crystal; space group; system; theory; remark; result; experiment
MgSn; Pm-3m; -; vdW-DF3-opt2; -; formation energy -0.11 eV per atom; -
LaIBr2; Cmc2_1; -; rev-vdW-DF2; -; mean atomic volume 34.6 Å^3/atom; -
Y6AlSn; P4/mmm; -; PET-OMAD-S (machine-learned potential); without LO-TO splitting; maximum zone-center phonon frequency (no LO-TO splitting) 206 1/cm; -
SiSeH2; Cm; at the lattice parameters of SiSH2; r2SCAN+rVV10; -; computed E_gap 1.55 eV; -
Mn2FeB2; Cmmm; -; r²SCAN; -; computed E_gap 0.00 eV; -
TlSeS; P2_1/c; -; PET-MAD-S 1.6 (machine-learned potential); -; formation energy -0.12 eV per atom; -
Ti3VGa2N2; P3m1; -; SG4; -; formation energy -1.21 eV per atom; -
ZrNb3; Fm-3m; -; r²SCAN; -; mean atomic volume 19.1 Å^3/atom; -
CaNi3ZnAl; P2/m; -0.5% axial strain in the [100] direction; HSE06; -; computed E_gap 0.00 eV; -
AuCu4Sn; F-43m; -; vdW-DF-cx; -; formation energy -0.01 eV per atom; -
ordered Ga0.25Al0.75N; Cm; biaxially strained by -1.5% in the (001) plane; ωB97X; -; computed E_gap 10.28 eV; Ga0.25Al0.75N (alloy, wurtzite, P63mc): band gap 5.25 eV (film, 300 K, deep-UV photoluminescence)
K2PtCl6-type Rb2WCl6; -; -; r²SCAN; -; average DOS within approximately ±0.2 eV of the Fermi level 1.279 states/eV per atom; -
TiNb2Mn3; P4/mmm; -; PBEsol+SOC; -; computed E_gap 0.00 eV; -
MgSnTe2; R-3m; pressure: 2 GPa; HSE06; -; mean atomic volume 28.1 Å^3/atom; -
ordered SnTe0.5S1.5; R-3m; -; PET-OMAD-S (machine-learned potential); -; mean atomic volume 25.1 Å^3/atom; -
3R-tungsten disulfide; -; -; PET-OMAD-S+D3(BJ) (machine-learned potential); -; min. optical phonon freq. at Γ (imag. as negative) 290.6 1/cm; -